{"compound": "NaCN", "space_group": "Pnma", "experiment": "NaCN (Fm-3m): density 1.546 g/cm³", "method": "HSE06", "volumetric mass density [g/cm³]": 1.014, "avg. NN distance rNN [Å]": 1.587, "b-axis lattice constant [Å]": 4.318, "mean distance between the sodium site and the 4 closest atoms [Å]": 2.465}
{"compound": "Cu3SeS", "space_group": "R3", "method": "r2SCAN", "volumetric mass density [g/cm³]": 6.303, "avg. NN distance rNN [Å]": 2.358, "average distance from S to its 6 nearest neighbors [Å]": 2.372, "average distance from Se to its 6 nearest neighbors [Å]": 2.477}
{"compound": "monoclinic Bi1 Li2 Lu1 Te4", "space_group": "P2/m", "method": "r2SCAN", "volumetric mass density [g/cm³]": 6.494, "avg. NN distance rNN [Å]": 3.049, "a [Å]": 7.519, "b-axis lattice constant [Å]": 4.338, "c [Å]": 7.559, "lattice angle β of the conventional cell [°]": 109.6}
{"compound": "hexagonal B2 Nb1", "space_group": "P6_3/mmc", "experiment": "B2 Nb1 (hexagonal, P6/mmm): density 6.98 g/cm³", "method": "r2SCAN", "volumetric mass density [g/cm³]": 6.422, "avg. NN distance rNN [Å]": 1.961, "a [Å]": 3.055, "c [Å]": 14.66, "mean distance between the niobium site and the 10 closest atoms [Å]": 2.424}
{"compound": "orthorhombic Al3 Rh1 Ru2", "space_group": "Cmmm", "method": "r2SCAN", "volumetric mass density [g/cm³]": 8.078, "avg. NN distance rNN [Å]": 2.570, "a [Å]": 4.216, "b-axis lattice constant [Å]": 12.64, "c [Å]": 2.977, "mean distance between the rhodium site and the 14 closest atoms [Å]": 2.754}
{"compound": "Zr2TiGeO8", "space_group": "Pmmm", "method": "r2SCAN", "volumetric mass density [g/cm³]": 5.191, "avg. NN distance rNN [Å]": 1.991, "a [Å]": 3.092, "b-axis lattice constant [Å]": 6.671, "c [Å]": 6.682, "average distance from Zr to its 6 nearest neighbors [Å]": 2.060}
{"compound": "monoclinic Cr3 Fe1 V4", "space_group": "C2", "method": "r2SCAN", "volumetric mass density [g/cm³]": 7.201, "avg. NN distance rNN [Å]": 2.468, "a [Å]": 4.958, "b-axis lattice constant [Å]": 8.266, "c [Å]": 4.945, "lattice angle β of the conventional cell [°]": 108.9}
{"compound": "orthorhombic Al1 Pd1", "space_group": "Pmmn", "experiment": "Al1 Pd1 (rhombohedral, R-3): density 7.75 g/cm³ (298 K, X-ray density, X-ray diffraction)", "method": "PBEsol", "volumetric mass density [g/cm³]": 7.588, "avg. NN distance rNN [Å]": 2.552, "a [Å]": 2.989, "b-axis lattice constant [Å]": 3.662, "c [Å]": 5.335, "mean distance between the palladium site and the 12 closest atoms [Å]": 2.771}
{"compound": "Ga4NAs2Bi", "space_group": "I-42m", "method": "r2SCAN", "volumetric mass density [g/cm³]": 6.470, "avg. NN distance rNN [Å]": 2.206, "a [Å]": 5.582, "c [Å]": 10.74, "mean distance between the bismuth site and the 4 closest atoms [Å]": 2.701}
{"compound": "tetragonal As2 In4 P1 Sb1", "space_group": "I-42m", "method": "r2SCAN", "volumetric mass density [g/cm³]": 5.396, "avg. NN distance rNN [Å]": 2.621, "a [Å]": 6.175, "c [Å]": 12.30, "mean distance between the indium site and the 4 closest atoms [Å]": 2.673}
{"compound": "trigonal Ga1 H1 P1 Rb1", "space_group": "P3m1", "method": "r2SCAN", "volumetric mass density [g/cm³]": 3.642, "avg. NN distance rNN [Å]": 2.082, "a [Å]": 3.958, "c [Å]": 6.292, "mean distance between the rubidium site and the 3 closest atoms [Å]": 2.665}
{"compound": "SnBr2", "space_group": "C2/m", "experiment": "SnBr2 (Pnma): density 4.923 g/cm³", "method": "r²SCAN+rVV10", "volumetric mass density [g/cm³]": 4.939, "avg. NN distance rNN [Å]": 2.887, "a [Å]": 13.16, "b-axis lattice constant [Å]": 4.261, "c [Å]": 10.02, "lattice angle β of the conventional cell [°]": 91.86}
{"compound": "BeCu2GeSe3S", "space_group": "Cm", "method": "r2SCAN", "volumetric mass density [g/cm³]": 5.095, "avg. NN distance rNN [Å]": 2.237, "a [Å]": 7.458, "b-axis lattice constant [Å]": 7.538, "c [Å]": 6.674, "lattice angle β of the conventional cell [°]": 123.9}
{"compound": "tetragonal Ag1 Cu2 Zn1", "space_group": "P4mm", "method": "r2SCAN", "volumetric mass density [g/cm³]": 9.265, "avg. NN distance rNN [Å]": 2.538, "a [Å]": 2.867, "c [Å]": 6.547, "mean first-shell distance at the Cu site [Å]": 2.669}
{"compound": "rhombohedral Al1 Cd1 F6", "space_group": "R-3", "method": "r2SCAN", "remark": "doubtful", "volumetric mass density [g/cm³]": 4.223, "a [Å]": 5.005, "c [Å]": 13.78}
{"compound": "tetragonal Cd1 Hf1 Ru2", "space_group": "P4/mmm", "method": "r2SCAN", "volumetric mass density [g/cm³]": 12.49, "avg. NN distance rNN [Å]": 2.773, "a [Å]": 4.458, "c [Å]": 3.298, "mean distance between the cadmium site and the 8 closest atoms [Å]": 2.773}
{"compound": "tetragonal Al2 Rh1 V5", "space_group": "P-4m2", "method": "r2SCAN", "volumetric mass density [g/cm³]": 6.330, "avg. NN distance rNN [Å]": 2.425, "a [Å]": 4.732, "c [Å]": 4.822, "mean distance between the aluminum site and the 12 closest atoms [Å]": 2.662}
{"compound": "Ti2MoCu6", "space_group": "P6/mmm", "method": "r2SCAN", "volumetric mass density [g/cm³]": 8.226, "avg. NN distance rNN [Å]": 2.456, "a [Å]": 7.291, "c [Å]": 2.512, "mean distance between the molybdenum site and the 14 closest atoms [Å]": 2.701}
{"compound": "trigonal Br6 Pb1 Rb1 Sb1", "space_group": "P312", "method": "HSE06", "volumetric mass density [g/cm³]": 3.917, "avg. NN distance rNN [Å]": 2.922, "a [Å]": 7.607, "c [Å]": 7.563, "average distance from Br to its 2 nearest neighbors [Å]": 2.931}
{"compound": "tetragonal Ni1 O2 Pd1", "space_group": "I4_122", "method": "r2SCAN", "volumetric mass density [g/cm³]": 7.380, "avg. NN distance rNN [Å]": 1.925, "a [Å]": 4.147, "c [Å]": 10.31, "average distance from Pd to its 4 nearest neighbors [Å]": 2.013, "average distance from Ni to its 4 nearest neighbors [Å]": 1.896}
{"compound": "tetragonal I6 K2 Li1 Sc1", "space_group": "I4/m", "method": "r2SCAN", "volumetric mass density [g/cm³]": 3.858, "avg. NN distance rNN [Å]": 3.052, "a [Å]": 7.983, "c [Å]": 12.04, "average distance from I to its 2 nearest neighbors [Å]": 2.947}
{"compound": "orthorhombic Al3 As2 P1", "space_group": "Imm2", "method": "r2SCAN", "volumetric mass density [g/cm³]": 3.283, "avg. NN distance rNN [Å]": 2.403, "a [Å]": 3.969, "b-axis lattice constant [Å]": 11.90, "c [Å]": 5.607, "mean distance between the aluminum site and the 4 closest atoms [Å]": 2.430}
{"compound": "Al3GaN2PAs", "space_group": "Cm", "method": "r2SCAN", "volumetric mass density [g/cm³]": 3.836, "avg. NN distance rNN [Å]": 2.076, "a [Å]": 7.013, "b-axis lattice constant [Å]": 7.098, "c [Å]": 6.063, "lattice angle β of the conventional cell [°]": 125.3}
{"compound": "trigonal Y2O2S", "experiment": "density 4.9 g/cm³ (Tb-activated phosphor), a = 3.78, c = 6.563 Å (hexagonal La2O3 type)", "method": "r2SCAN", "volumetric mass density [g/cm³]": 4.886, "avg. NN distance rNN [Å]": 2.387, "a [Å]": 3.792, "c [Å]": 6.601, "mean distance between the yttrium site and the 4 closest atoms [Å]": 2.270}
{"compound": "tetragonal In1 Na1 O2", "space_group": "I-42d", "method": "r2SCAN", "volumetric mass density [g/cm³]": 4.565, "avg. NN distance rNN [Å]": 2.129, "average distance from Na to its 4 nearest neighbors [Å]": 2.330}
{"compound": "rhombohedral Cd1 Se1 Sn1 Te1", "space_group": "R-3m", "method": "PBEsol", "volumetric mass density [g/cm³]": 6.851, "avg. NN distance rNN [Å]": 2.941, "a [Å]": 4.232, "c [Å]": 41.03, "mean distance between the cadmium site and the 6 closest atoms [Å]": 2.930}
{"compound": "D019 MoRh3", "space_group": "P6_3/mmc", "experiment": "a = 5.456, c = 4.35 Å", "method": "r2SCAN", "volumetric mass density [g/cm³]": 12.00, "avg. NN distance rNN [Å]": 2.680, "a [Å]": 5.461, "c [Å]": 4.336, "mean distance between the molybdenum site and the 12 closest atoms [Å]": 2.705}
{"compound": "rhombohedral Ni1 Y1 Zn4", "space_group": "R3m", "method": "r2SCAN", "volumetric mass density [g/cm³]": 7.259, "avg. NN distance rNN [Å]": 2.657, "a [Å]": 5.135, "c [Å]": 12.30, "mean distance between the nickel site and the 6 closest atoms [Å]": 2.529}
{"compound": "tetragonal O1 S1 Zn2", "space_group": "P-4m2", "method": "r2SCAN", "volumetric mass density [g/cm³]": 4.859, "avg. NN distance rNN [Å]": 2.094, "average distance from S to its 4 nearest neighbors [Å]": 2.284, "average distance from O to its 4 nearest neighbors [Å]": 2.031}
{"compound": "monoclinic Ag2 Co3 Sn1", "space_group": "C2/m", "method": "PBEsol", "volumetric mass density [g/cm³]": 9.838, "avg. NN distance rNN [Å]": 2.525, "a [Å]": 9.402, "b-axis lattice constant [Å]": 2.931, "c [Å]": 6.752, "lattice angle β of the conventional cell [°]": 112.0}
{"compound": "tetragonal Cd2 Mg2 Se5 Zn1", "space_group": "I-4m2", "method": "r2SCAN", "volumetric mass density [g/cm³]": 4.590, "avg. NN distance rNN [Å]": 2.568, "a [Å]": 4.212, "c [Å]": 29.92, "mean distance between the selenium site and the 4 closest atoms [Å]": 2.585}
{"compound": "orthorhombic ordered Si0.5Ge0.5Cl2", "space_group": "Pmn2_1", "method": "HSE06+D3", "volumetric mass density [g/cm³]": 2.207, "avg. NN distance rNN [Å]": 2.089, "a [Å]": 4.084, "b-axis lattice constant [Å]": 6.794, "c [Å]": 13.15, "average distance from Si to its 2 nearest neighbors [Å]": 2.033}